Simulation summary

rhombohedral Mg2TiGeO6 [R3, No. 146], substitutional In on the Ti site, substituted fraction x = 1/4 | r2SCAN | calculated max. energy gap near E_F 3.539 eV | calculated energy separation between the highest filled and lowest empty states 0.000 eV
ZnZr2NiIn [Cmmm] | PBE | DOS near E_F (about ±0.4 eV) 0.655 states/eV per atom
tetragonal ScTaO4 (100) [I-4m2, No. 119], 5.9 Å thick film | r2SCAN | calculated direct gap E_g,dir 2.803 eV
tetragonal SnSi2 (110) [I4/mmm, No. 139], 7.1 Å thick film | PW91+SOC | work function φ 3.89 eV
tetragonal ZnF2 | WC | V/N 11.7 Å3/atom; vs measured: volume 11.56 Å³/atom (diffraction)
hexagonal SnReS4 [P-6m2, No. 187], substitutional Sb on the S site (next to 3 Re), substituted fraction x = 1/16 | PBE+D3(BJ) | ΔE_sub 0.32 eV
hexagonal RhCo (11-20) [P-6m2, No. 187], 4.0 Å thick film | PBE | average nearest-neighbor distance ⟨d_NN⟩ 2.413 Å | extent of the slab's atomic coordinates along the surface normal 2.614 Å | closest atom–atom distance 2.251 Å
monoclinic Mo2SeTe3 [P21/m, No. 11], neutral Se monovacancy, 24-atom supercell, referenced to the pure elements | vdW-DF2 (remark: doubtful: it includes the strain energy of another functional's geometry) | defect formation enthalpy ΔH_f 2.20 eV